DFT results

According to r²SCAN, Pb substituting for Al in ZnInAlTe4 in I-4 (1 in 5) has a net spin magnetization integrated over the cell of 1 μB and a largest local spin magnetic moment μ_spin of 0.125 μB. According to HSE06, the (11-20) surface of KPF6 in R-3 (3.7 Å film) has a theoretical energy gap of 9.34 eV. According to r²SCAN, a Zn-for-Co substitution (11-fold site) in hexagonal Co5Ge3Mn in P63/mcm, hexagonal (1 out of 20) (remark: not the ground state; doubtful: the cells may differ in a second way, such as a distortion that only some of them made, so their differences needn't come from the stated change) has a c-axis length of 5.070 Å and a volume change per atom of 1.528 %. At the HSE06 level, a Tl-for-Al substitution in TiSi2-type Al2Ru (with 3.12% thallium) shows a theoretical largest gap near EF of 0.563 eV and a theoretical highest occupied to lowest unoccupied eigenvalue gap of 0.563 eV. Experimentally, undoped Al2Ru (Fddd) has a band gap of 0.3 eV (polycrystal, 95% dense, Arrhenius fit of resistivity above 500 K).